Calculated properties

Ti$_{3}$CN$_{2}$ (space group Immm), -1.6% biaxial strain in the (001) plane | GGA-PBE | calculated band-gap energy: 0.0 eV
CdZn$_{3}$O$_{4}$ (space group Imm2) | GGA-PBEsol | calculated band-gap energy: 0.2 eV [measured: CdZn3O4 (alloy, P63mc): band gap = 2.46 eV (film, near-band-edge luminescence)]
NbCo (space group Pm$\bar{3}$m) | LDA | calculated band-gap energy: 0.0 eV
Ga2AlN3 (space group P63mc) | r²SCAN+rVV10 | calculated band-gap energy: 2.9 eV [measured: Ga2AlN3 (alloy, P63mc): band gap = 4.09 eV (film, photoluminescence peak)]